Computed values

Rb5AgAs2 in R-3m by GGA-PBEsol -> formation energy from the elements -0.30 eV per atom
W₂TiMoTe₈ (tungsten titanium molybdenum telluride) in #156, -1.6% uniaxial strain along [1-100] by r2SCAN+rVV10 -> calculated energy band gap 0.00 eV
FeS$_6$F$_2$ in P$\bar{1}$, triclinic, ferromagnetic configuration by r2SCAN+rVV10 -> CBM effective mass 1.41 m₀
Co$_{12}$NbTaTi$_2$ in P4/mmm, tetragonal, +0.8% [100] uniaxial strain by r²SCAN -> atomic volume 11.4 Å3/atom
KCl by vdW-DF2 -> Poisson's ratio (Hill) 0.278, longitudinal acoustic velocity (polycrystalline average) 4.459 km/s, polycrystalline shear wave velocity 2.474 km/s, Debye temperature Θ$_D$ from the average sound velocity 259.5 K [observed: Poisson's ratio 0.27 (sylvite, isotropic polycrystal average), longitudinal speed of sound 3.945 km/s (rock salt, 295 K, Hill average from single-crystal elastic constants, ultrasonic pulse), transverse speed of sound 2.18 km/s (sylvite), Debye temperature 235 K (calorimetric, limit T to 0 K)]
ordered AuCd$_{0.5}$Zn$_{0.5}$ in P4/mmm, tetragonal, initial space group Cmmm by r²SCAN -> formation energy from the elements -0.17 eV per atom
BiNa$_2$CsSe$_4$ in I$\bar{4}$2m, tetragonal by r²SCAN (remark: doubtful) -> hole effective mass m$_h$* harmonically averaged over directions 1.813 m₀
PtIrBaO$_6$ in P312, trigonal, biaxially strained by -0.5% in the (0001) plane by OFR2 -> mean density of states in a window of roughly ±0.2 eV centred on E$_F$ 0.362 states/eV per atom, spin polarization near E$_F$ -0.58 %, largest local magnetic moment (spin contribution) 1.151 μ_B, energy difference ΔE with respect to the unstrained lattice 0.410 meV per atom, average in-plane stress (σ$_{xx}$ + σ$_{yy}$)/2 (tensile > 0) -0.932 GPa
alpha-GeSe in Pnma, orthorhombic by PBEsol0 -> calculated direct band gap 2.069 eV [observed: smallest direct gap 1.15 eV (single crystal, room-temperature absorption)]
BiSbO$_4$ in I4$_1$/amd, tetragonal, at the lattice parameters of BiVO$_4$ by PET-MAD-S 1.6 (machine-learned potential) -> bulk modulus K 194 GPa
PtTiSi$_2$ in Pmmm, orthorhombic by AM05 -> atomic volume 13.8 Å3/atom
Pb$_5$SSe$_3$Te in I4mm, tetragonal by mBEEF -> CBM effective mass 0.45 m₀